First-principles data

[HSE06] wurtzite InAs (P6₃mc): theoretical band gap = 0.45 eV; vs experiment: InAs (wurtzite, P63mc): band gap 0.48 eV (nanostructure, 10 K, polarized photocurrent spectroscopy)
[r2SCAN+rVV10] InGa₅As₆ (P31m), -3% uniaxial strain along [11-20]: theoretical band gap = 0.56 eV
[HSE06] ZnNbCu₄ (F4̄3m), on the lattice of MgNbCu4: theoretical band gap = 0.00 eV
[HSE06+D3] Sn₃S₂Se₄ (P3̄m1), +4.5% biaxial strain in the (0001) plane: theoretical band gap = 1.21 eV
[PBEsol] LaCu₂Sn₃ (P6/mmm): theoretical band gap = 0.00 eV
[HSE06] Ga₂AlNAs₂ (I4̄m2): theoretical band gap = 0.71 eV
[LDA] half-Heusler TiIrSb, -2.4% uniaxial strain along [110]: theoretical band gap = 0.64 eV; vs experiment: unstrained TiIrSb (F-43m): optical gap 2.4 eV (diffuse reflectance)
[LDA] HfZr₅Rh₄Cu₂ (I4mm), +4.5% biaxial strain in the (110) plane, other dimensions held: theoretical band gap = 0.00 eV
[RS-DDH] Ga₂PSb (I4̄2d): theoretical band gap = 1.28 eV
[HSE06] Ca₂Pt₅AuAl₄ (Cmmm): theoretical band gap = 0.00 eV
[r2SCAN] AlGa2PAs2 (I-4m2), +1% uniaxial strain along [100]: theoretical band gap = 1.70 eV
[HSE06] Cu₂In₂S₃Te (C2): theoretical band gap = 1.16 eV
[r2SCAN] Ta₃RuV₂N₆ (P6̄): theoretical band gap = 0.00 eV
[HSE06] La₄Ag₃Zn (P4/mmm), at 2 GPa: theoretical band gap = 0.00 eV
[B3LYP] GaCl (C2/m): theoretical band gap = 1.68 eV
[M05] Pb₄ZnTeSe₄ (I4/m): theoretical band gap = 1.31 eV
[ωB97X] GeS (R3̄m): theoretical band gap = 3.68 eV; vs experiment: GeS (Pnma): band gap 1.8 eV (300 K)
[HSEsol] W₂CrSe₄Te₂ (P3m1), -2.4% uniaxial strain along [0001] (remark: not the ground state; doubtful): theoretical band gap = 1.18 eV
[HSE12] Rb₂LiYF₆ (Fm3̄m): theoretical band gap = 9.97 eV
[rev-vdW-DF2] GeTiO₄ (P2₁/c): theoretical band gap = 1.49 eV
[DD-r2SCANH] Rb₂NaTa₃O₉ (P3̄m1): theoretical band gap = 4.13 eV
[HSE06] LiLuSiCO₆ (R3): theoretical band gap = 5.82 eV
[HSE06] MgIr₂ZnGa₂ (P3̄m1): theoretical band gap = 0.00 eV
[evGW0@PBEsol] Na₂CaCd₂Te₄ (C2/m): theoretical band gap = 2.04 eV
[HSE06] Hf₂GeSiO₈ (C2/m): theoretical band gap = 3.34 eV
[HSE06] LaInO₃ (P6₃/mmc), -3% uniaxial strain along [11-20], other dimensions held: theoretical band gap = 3.76 eV
[HSE12s] Ag₂NiAl₃ (P4/mmm): theoretical band gap = 0.00 eV
[OFR2] Ta₃WCo₂ (Fmm2), +1.5% biaxial strain in the (001) plane: theoretical band gap = 0.00 eV
[HSE06] KAgH₂ (C2/m): theoretical band gap = 2.61 eV
[HSE06+D3] HSF (P2₁2₁2₁) (remark: doubtful: two programs disagree under rVV10): theoretical band gap = 3.55 eV
[LDA] Mg₅STe₄ (I4̄): theoretical band gap = 2.14 eV
[HSE06] CaO₂ (Immm), at 5 GPa: theoretical band gap = 4.12 eV